Q: What does PBE give for ordered Pb3P0.5As1.5 (space group R-3m) (remark: doubtful)?
A: The DOS(E_F) is 0.140 states/eV per atom.

Task: estimate the MACE-MPA-0 (machine-learned potential) result for ordered Cd0.5Zn0.5S0.75Se0.25 (space group P3m1).
Answer: compression modulus 53 GPa

Q: What does MACE-MPA-0 (machine-learned potential) give for ordered HgS0.4Se0.2Te0.4 (space group I4mm)?
A: The volume per atom is 25.7 A^3/atom.

Q: What does PBEsol give for L10 titanium aluminide (9 GPa)?
A: The density of states within about 0.2 eV of the Fermi energy is 0.871 states/eV per atom and the average v_F is 3.806 10⁵ m/s.

Task: estimate the rSCAN result for barium chloride (space group Pnma).
Answer: effective mass of electrons 0.67 mₑ

Q: What does PBEsol give for Mo6PtAl (space group P-4m2) (+1.5% uniaxial strain along [100])?
A: The density of states within about 0.4 eV of the Fermi energy is 0.748 states/eV per atom, the E(ε) − E(0) is 4.166 meV per atom and the uniaxial stress (+ tensile, − compressive) is 6.004 GPa.

Task: estimate the PBEsol result for Sr3Zr2TiO9 (space group Cmmm).
Answer: lowest optical phonon frequency at Γ (imaginary shown as negative) -178.8 cm⁻¹

Q: What does PBEsol give for HfCoSi (space group F-43m)?
A: The lattice parameter a is 5.718 Å, the mass density is 9.431 g/cm³, the mean distance to the closest neighbouring atom is 2.476 Å, the shortest center-to-vertex distance in the Co coordination polyhedron is 2.476 Å and the maximum first-shell bond length around cobalt is 2.476 Å.

Task: estimate the SCAN result for TaNbSe5 (space group Cm) (+3% [001] uniaxial strain).
Answer: computed energy band gap 0.59 eV

Q: What does HSEsol give for TiO2 (space group Fd-3m)?
A: The computed energy band gap is 4.82 eV.
When TiO2 (anatase, I41/amd) is measured, the band gap is 3.2 eV.

Task: estimate the PBE+D3(BJ) result for Bi4AsTe4I (space group C2/m) ((100) biaxial strain, ε = +2%).
Answer: lattice parameter a 19.60 Å, unit-cell edge length b 4.420 Å, c lattice constant 7.771 Å, mass density 7.686 g/cm³, mean distance to the closest neighbouring atom 3.085 Å and shortest center-to-vertex distance in the I coordination polyhedron 3.287 Å

Q: What does PBE+U give for Sr2CrOF6 (space group Cc)?
A: The net magnetization is 0.20 μB per atom.

Q: What does AM05 give for copper dialuminide (space group I4/mmm) ((001) biaxial strain, ε = +1.2%)?
A: The density of states within about 0.2 eV of the Fermi energy is 0.362 states/eV per atom and the average v_F is 11.12 10⁵ m/s.

Task: estimate the HSEsol result for In3GaAs3Bi (space group Amm2) (remark: doubtful: the step to a band edge, which was taken from another method's bands, may not hold here).
Answer: computed energy band gap 0.00 eV

Q: What does HSEsol give for GeSi11 (space group P-4m2) ((001) biaxial strain, ε = +1.2%)?
A: The computed smallest direct gap is 0.985 eV.

Q: What does MACE-MPA-0 (machine-learned potential) give for CrVO3 (space group R-3)?
A: The volume per atom is 10.5 A^3/atom.

Q: What does PBE+U give for orthorhombic lanthanum chromite (AFM stacking of FM (110) layers)?
A: The largest atomic spin magnetic moment is 2.727 μB.
In experiments on LaCrO3 (orthorhombic perovskite, Pnma), the ordered moment is 2.5 μB (for Cr, neutron diffraction).

Q: What does PBEsol give for AlNiZn (space group Imma) (at 3 GPa)?
A: The volume per atom is 12.6 A^3/atom.

Q: What does PBEsol give for PtNiSi2 (space group Pmn21) ((010) biaxial strain, ε = +4.5%)?
A: The lattice parameter a is 3.655 Å, the unit-cell edge length b is 5.117 Å, the c lattice constant is 6.018 Å, the mass density is 9.146 g/cm³, the mean distance to the closest neighbouring atom is 2.386 Å and the shortest center-to-vertex distance in the Si coordination polyhedron is 2.364 Å.

Q: What does PET-OMAD-S (machine-learned potential) give for TiCrC2 (space group R-3m) (+1.5% biaxial strain in the (11-20) plane, other dimensions held)?
A: The E(ε) − E(0) is 8.411 meV per atom and the avg. in-plane stress (+ = tension) is 9.980 GPa.

Q: What does LDA give for rhombohedral bismuth selenide (remark: without LO-TO splitting)?
A: The ω_max(Γ) is 180 cm⁻¹.
In the lab, it shows a highest zone-centre phonon of 172.5 cm⁻¹ (Raman).

Q: What does LAK give for ordered IrPdGe0.5Si1.5 (space group Pm)?
A: The computed energy band gap is 0.00 eV.

Task: estimate the rSCAN result for HfZrC2 (space group P4/mmm) (-1.5% uniaxial strain along [100]).
Answer: density of states within about 0.2 eV of the Fermi energy 0.118 states/eV per atom

Task: estimate the rev-vdW-DF2 result for WZ aluminum arsenide.
Answer: volume per atom 23.5 A^3/atom
When AlAs (F-43m) is measured, the volume is 22.67 Å³/atom (diffraction).

Q: What does LDA give for a sheet of ZrVSb2Cl2 (remark: doubtful)?
A: The work function is 4.74 eV.

Q: What does BKS (force field) give for stishovite (silica)?
A: The volume per atom is 7.6 A^3/atom.
As measured, SiO2 (P42/mnm) has a volume of 7.77 Å³/atom (diffraction).

Q: What does MACE-MPA-0 (machine-learned potential) give for MgZnSnO4 (space group Pmma)?
A: The formation energy from the elements is -2.03 eV atom⁻¹.

Q: What does HSE06@PBE give for ordered Sn0.2Ge0.1Si0.7 (space group Cm)?
A: The computed energy band gap is 0.86 eV.

Q: What does LDA give for face-centered cubic tantalum (remark: doubtful: the cell is unstable against strain in DFT)?
A: The C11 is 82.75 GPa, the C12 is 273.7 GPa and the C44 is 29.09 GPa.

Q: What does PET-OMAD-S (machine-learned potential) give for WSbBi (space group Pmn21) (remark: doubtful: it relaxed to a cell whose proportions differ from the given one's by over 8%; without LO-TO splitting)?
A: The ω_max(Γ) is 214 cm⁻¹.

Q: What does PBEsol give for VWN2 (space group Imm2) ((010) biaxial strain, ε = +1%)?
A: The volume per atom is 9.4 A^3/atom.

Task: estimate the PBEsol result for NaCdO2 (space group R-3m).
Answer: density of states within about 0.2 eV of the Fermi energy 1.389 states/eV per atom and average v_F 1.165 10⁵ m/s